Calculated properties

When monoclinic MnSb2S4 (space group C2/m) (+1.5% biaxial strain in the (001) plane, other dimensions held) is calculated with LDA, the max. atomic spin moment ms is 4.166 μB.

When tetragonal VNbO4 (space group I-4m2, no. 119) (AFM, alternating (101) planes) is calculated with HSEsol, the max. atomic spin moment ms is 1.481 μB.

Experiment gives Sr2NiWO6 (I4/m) an ordered moment of 1.9 μB (for Ni, give or take 0.2, at 1.5 K, by neutron diffraction, on a powder). We ran LDA on tetragonal Sr2NiWO6 (space group I4/m, no. 87) and found that its max. atomic spin moment ms is 1.523 μB.

In experiments on CrSBr (Pmmn), the ordered moment is 3.09 μB (for Cr, at 1.8 K, by neutron diffraction, on a powder). When CrSBr (space group Pmmn) (spins alternating (010) planes) is calculated with r2SCAN, the max. atomic spin moment ms is 2.817 μB.